Q: What does GGA-PBE give for rhombohedral KLiNb₂O₆ (R3, rhombohedral)?
A: The volume is 12.9 Å^3/atom.

Q: What does PET-OMat-S (machine-learned potential) give for beta-Si₃N₄ (P6₃/m, hexagonal) (ε_[0001] = -1.5%, uniaxial)?
A: The volume is 10.5 Å^3/atom.
Measurements on unstrained Si3N4 (P63/m) find a volume of 10.39 Å³/atom (150 K, diffraction).

Q: What does r²SCAN give for cubic Mn₃As₄O₆F₆ (I4̄3m, cubic)?
A: The calculated band gap on the k-point mesh, which may exceed the true gap (0 if below 0.1 eV) is 0.79 eV.

Task: estimate the SevenNet-0 (machine-learned potential) result for cubic TaWMo₂ (Fm3̄m, cubic).
Answer: formation energy per atom -0.23 eV/atom

Task: estimate the GGA-PBEsol result for monoclinic SnWO₅ (Pm, monoclinic) (ε_[001] = +2.4%, uniaxial).
Answer: volume 13.9 Å^3/atom

Task: estimate the HSE06 result for a sheet of Ge2SSe (on the lattice of Sn2SSe).
Answer: calculated minimum direct energy gap 1.913 eV

Task: estimate the GGA-PBE result for a two-dimensional structure of ZnO.
Answer: ionisation energy 4.28 eV

Q: What does vdW-DF-cx give for tetragonal ZnSnO₂ (P4mm, tetragonal)?
A: The min. optical phonon freq. at Γ (imag. as negative) is 151.6 cm-1.

Task: estimate the LDA result for Ge2SbGaTe5 (P3m1) (-1.5% biaxial strain in the (0001) plane).
Answer: volume 26.6 Å^3/atom

Q: What does PW91 give for HfSnS4 (Pc) (remark: doubtful: it includes the strain energy of another functional's geometry)?
A: The formation energy per atom is -0.83 eV/atom.

Task: estimate the GW (G₀W₀@PBEsol) result for trigonal PbSi₃C₄ (P3m1, trigonal) (ε_[112̄0] = +0.75%, uniaxial).
Answer: calculated band gap E_g 0.85 eV

Task: estimate the EAM (force field) result for tetragonal Cu₂ZrPd (P4/mmm, tetragonal).
Answer: min. optical phonon freq. at Γ (imag. as negative) 44.04 cm-1